Formula; Space group; Method; Remark; Result; measured
ReB2; R-3m; PBEsol; -; mean atomic volume 8.8 A^3/atom; ReB2 (P63/mmc): volume 9.08 Å³/atom (diffraction)
O3-NaCoO2; -; PBEsol; doubtful; calculated smallest direct gap 1.037 eV; -
LaPd; Cmcm; WC; -; "D(E) averaged from about 0.2 eV below to about 0.2 eV above EF 0.756 states/eV per atom; mean Fermi speed 4.943 10⁵ m/s"; -
cubic K3Sb; Fm-3m; PBE+SOC; doubtful; hole eff. mass (directional harmonic avg.) 0.376 m₀; -